Computed values

According to r2SCAN+D3(BJ), ordered ZnSnP0.5As1.5 [No. 5] has a formation energy of -0.25 eV/atom.
At the r²SCAN level, ordered Ga0.4Al0.6N [No. 160] shows a formation energy of -1.26 eV/atom.
At the BEEF-vdW level, HfSnO4 [I41/a] shows a calculated band gap of 2.94 eV.
According to LAK, Ca3Zn3BiSb2H3 [R3] (remark: doubtful: it includes the strain energy of another functional's geometry) has an energy of mixing from CaZnSbH and CaZnBiH in the P3m1 structure of 0.944 meV/atom.
At the RPA@r2SCAN level, TaGa2AsO8 [No. 65] shows a formation energy of -2.14 eV/atom.
At the GGA-PBEsol level, CaCu2GeSi [I4mm] shows a resistivity times mean free path, ρλ (in the basal plane) of 14.05 10⁻¹⁶ Ω m², a resistivity times mean free path, ρλ (along c) of 9.477 10⁻¹⁶ Ω m², a Poisson's ratio (Hill average) of 0.272, a longitudinal speed of sound in a polycrystal of 5.485 km/s, a transverse speed of sound in a polycrystal of 3.072 km/s and an elastic Debye temperature of 401.4 K.
According to r²SCAN, ordered Mg0.5Zn0.25Cd0.25Se [No. 8] (ε_biax = +2% in the (010) plane) has a static dielectric constant of 8.4.
According to HSE, SnTaNbO6 (tin tantalum niobium oxide) [No. 8] (ε_biax = +1% in the (001) plane) (remark: without LO-TO splitting) has a highest zone-center phonon of 886 cm-1.
According to SOGGA11, Ga2In2N3Sb [No. 6] has a density of states within about 0.4 eV of the Fermi level of 0.168 states/eV per atom.
At the HSE level, V3HfCN2 [No. 44] shows a density of states within about 0.2 eV of the Fermi level of 0.468 states/eV per atom.
At the r²SCAN level, ZrMo2O8 [C2/c] (-1.5% uniaxial strain along [001]) shows a static dielectric constant of 13.2.
According to PET-OMat-S (machine-learned potential), KNa2Sc3Se6 (potassium sodium scandium selenide) [No. 8] has a volume of 24.9 Å³/atom.
At the r²SCAN level, SrPtAs (strontium platinum arsenide) [No. 187] shows a density of states within about 0.2 eV of the Fermi level of 0.458 states/eV per atom, a mean Fermi velocity of 6.348 10⁵ m/s, a Drude plasma energy (mean over directions) of 4.867 eV, a Drude plasma energy (in the basal plane) of 5.777 eV, a Drude plasma energy (along c) of 2.078 eV and a resistivity times mean free path, ρλ (mean over directions) of 15.22 10⁻¹⁶ Ω m².
According to DFT-LDA, BaAg2TiF8 (barium silver titanium fluoride) [No. 10] (ε_biax = -1.5% in the (100) plane) has a calculated smallest direct gap of 1.846 eV.
According to r2SCAN+D3(BJ)-ATM, gallium arsenate [No. 20] has a static dielectric constant of 5.4.
In experiments on unstrained InN (P63mc), the volume is 15.39 Å³/atom (diffraction). According to HSE, rock-salt indium nitride [No. 225] (ε_biax = -1.6% in the (110) plane) has a volume of 12.2 Å³/atom.
According to MACE-MPA-0+D3(BJ) (machine-learned potential), OsK2O2Br3Cl [No. 42] has a formation energy of -1.39 eV/atom.
According to HSE, ordered Mo1.5W0.5N [No. 25] has a volume of 11.8 Å³/atom.
In the lab, unstrained ZnSe (wurtzite, P63mc) shows a band gap of 2.8 eV (300 K, direct). According to HSE, wurtzite zinc selenide [No. 186] (uniaxial ε_[11-20] = +1%, ε⊥ = 0) has a calculated smallest direct gap of 2.409 eV.
At the PET-MAD-S 1.6 (machine-learned potential) level, MgInF6 (magnesium indium fluoride) [No. 225] shows a shear modulus (Hill average) of 26.89 GPa, a Young's modulus (Hill average) of 71.86 GPa, an elastic constant C11 of 172.1 GPa, an elastic constant C12 of 23.78 GPa, an elastic constant C44 of 11.42 GPa and a Poisson's ratio (Hill average) of 0.336.
Measurements on unstrained Co2Si (Pnma) find a band gap of 0 eV (metallic, no gap). According to WC, Co2Si [Fm-3m] (-2% biaxial strain in the (001) plane) has a calculated band gap of 0.00 eV.
According to r²SCAN, the Sr-Al compound SrAl [No. 63] has a density of states within about 0.2 eV of the Fermi level of 0.810 states/eV per atom, a mean Fermi velocity of 3.492 10⁵ m/s, a Drude plasma energy (mean over directions) of 2.939 eV and a resistivity times mean free path, ρλ (mean over directions) of 24.50 10⁻¹⁶ Ω m².
At the HSE level, Ca2ZnWO6 [I4/m] shows a calculated smallest direct gap of 4.719 eV.
According to GGA-PBEsol, AlSiP [No. 8] (remark: doubtful) has a static dielectric constant of 11.7.
At the r²SCAN level, the Y-Zn-In compound Y2ZnIn [No. 123] shows a lattice constant a of 3.641 Å, a lattice constant c of 7.396 Å, a density of 6.063 g/cm³, a mean distance to the nearest neighbour of 3.133 Å and a mean distance from Y to its 14 nearest neighbours of 3.381 Å.
At the r2SCAN-L level, PtNiSi2 (platinum nickel silicide) [No. 26] shows a formation energy of -0.48 eV/atom.
At the HSE12s+SOC level, ZrWSn2S8 (zirconium tungsten tin sulfide) [No. 12] shows a density of states within about 0.4 eV of the Fermi level of 0.179 states/eV per atom.
Experiment gives CaWO4 (I41/a) an electronic permittivity of 3.75 (scheelite, along c), a refractive index of 1.92 (tetragonal, anisotropic) and a size of the birefringence of 0.016 (scheelite, at 589 nm, natural). According to GGA-PBEsol, CaWO4 [I41/a] has a lowest optical phonon at the zone centre (negative if imaginary) of 76.66 cm⁻¹, a mean electronic relative permittivity of 3.929, a long-wavelength refractive index (mean over directions) of 1.982 and a birefringence (extraordinary less ordinary index) of 0.021.
According to GGA-PBEsol, the Ru-Zn compound RuZn2 [No. 123] has a resistivity at 300 K of 16.5 μΩ cm.
According to BLYP, Cs3Ag3P2 (cesium silver phosphide) [No. 166] (remark: doubtful: it relaxed to a cell whose proportions differ from the given one's by over 8%) has an electron effective mass of 0.33 m_e.
At the PBEsol+DMFT level, the Mn-Fe-Ni compound MnFe2Ni [No. 123] (at p = 2.5 GPa) shows a largest lasting moment of a d shell in the paramagnet of 3.151 μB and a largest instantaneous moment of a d shell of 3.423 μB.
According to r2SCAN+rVV10, the Co-Ni-Al compound CoNiAl4 [No. 123] (remark: doubtful) has an energy of mixing from CoAl2 and NiAl2 in the Fm-3m structure of -2.262 meV/atom.